First-principles data

## GeO<sub>2</sub> (I4/m, #87), NSP calculation
r2SCAN+U results
K<sub>0</sub>: 148 GPa
lab value: GeO2 (amorphous): bulk modulus 24 GPa (adiabatic)

## Ti<sub>3</sub>Nb<sub>2</sub>C<sub>3</sub>N<sub>2</sub> (R3m, #160)
r²SCAN results
K<sub>0</sub>: 293 GPa

## TaMnCo<sub>6</sub> (Fm-3m, #225)
r²SCAN results
K<sub>0</sub>: 192 GPa

## Cs<sub>3</sub>InAs<sub>2</sub> (Pbca, #61)
r2SCAN+rVV10 results
K<sub>0</sub>: 13 GPa

## CuNb<sub>2</sub>O<sub>6</sub> (P2<sub>1</sub>/c, #14)
r2SCAN+U results
K<sub>0</sub>: 162 GPa

## Na<sub>3</sub>Cu<sub>9</sub>Hf<sub>4</sub>Ti<sub>2</sub>O<sub>18</sub> (C2, #5)
r²SCAN results
K<sub>0</sub>: 119 GPa

## Li<sub>2</sub>Ba<sub>4</sub>SrGa<sub>2</sub>P<sub>4</sub>H<sub>2</sub>S<sub>2</sub> (Pc, #7)
r²SCAN results
K<sub>0</sub>: 45 GPa

## rock-salt InP (Fm-3m)
r²SCAN results
K<sub>0</sub>: 85 GPa
lab value: bulk modulus 130 GPa (6-coordinate, high-pressure phase)

## KMgBr<sub>3</sub> (R-3, #148)
r2SCAN+rVV10 results
K<sub>0</sub>: 24 GPa

## Li2Sn2S3 (R-3m)
r2SCAN+rVV10 results
K<sub>0</sub>: 54 GPa

## Co5Pt2 (C2/m)
r²SCAN results
K<sub>0</sub>: 218 GPa

## SbPS<sub>4</sub> (C2, #5)
r2SCAN+rVV10 results
K<sub>0</sub>: 26 GPa

## In<sub>6</sub>SnS<sub>8</sub> (Fm-3m, #225)
r2SCAN+rVV10 results
K<sub>0</sub>: 68 GPa

## ZrAl3C3 (P63/mmc)
PBEsol results
K<sub>0</sub>: 191 GPa

## Rh2O3(II)-type In<sub>2</sub>O<sub>3</sub>
r²SCAN results
K<sub>0</sub>: 183 GPa
lab value: In2O3 (cubic, Ia-3): bulk modulus 194.24 GPa

## Li<sub>2</sub>UON<sub>2</sub> (P4/mmm, #123)
r²SCAN results
K<sub>0</sub>: 143 GPa

## KTlSe (P3m1, #156)
r2SCAN+rVV10 results
K<sub>0</sub>: 19 GPa

## monazite-type CaSO<sub>4</sub>
r2SCAN+rVV10 results
K<sub>0</sub>: 58 GPa
lab value: CaSO4 (Cmcm): bulk modulus 54.9 GPa (295 K, Voigt-Reuss-Hill average of measured elastic constants)

## Ti3Zn4Al5 (Pmmm)
r²SCAN results
K<sub>0</sub>: 116 GPa

## In2Ga3O7 (P63/mmc)
r²SCAN results
K<sub>0</sub>: 117 GPa

## HgAsO<sub>3</sub> (P-31m, #162)
r2SCAN+rVV10 results
K<sub>0</sub>: 106 GPa

## CrGe<sub>2</sub> (I4/mmm, #139)
r²SCAN results
K<sub>0</sub>: 61 GPa

## KAg<sub>5</sub>Si<sub>3</sub>O<sub>9</sub> (P2<sub>1</sub>2<sub>1</sub>2<sub>1</sub>, #19)
r²SCAN results
K<sub>0</sub>: 44 GPa

## Ca<sub>3</sub>Fe<sub>7</sub>Si<sub>6</sub>O<sub>24</sub> (C2, #5)
r2SCAN+U results
K<sub>0</sub>: 155 GPa